DFT results

With r2SCAN, we obtain for Ga4AlN4As in I-4m2 (at 10 GPa) a lattice parameter a of 3.282 Å, a lattice constant c of 22.81 Å, a density of 5.906 g/cc, a ⟨d_NN⟩ of 1.966 Å, a d_min(Ga–first shell) of 1.947 Å and a longest Ga bond length in the first coordination shell of 1.950 Å.
Calculations on hexagonal ZnTe in P63mc with PBEsol (remark: doubtful) yield a mean electronic dielectric constant ε_∞ of 9.007 and a long-wavelength index of refraction (isotropic average) of 3.001. Experimentally, ZnTe (F-43m) has an electronic permittivity of 7.28. Experimentally, ZnTe (cubic, point group -43m, F-43m) has a refractive index of 3.06 (single crystal, at 589 nm).
With PBEsol, we obtain for tetragonal RhNi2Mg3 in P4/mmm a bulk modulus B_0 of 107 GPa.
Calculations on rhombohedral Sc2TeS in R3m with PBEsol yield a lowest optical-branch frequency at the BZ center (negative for an imaginary mode) of 145.4 cm^-1.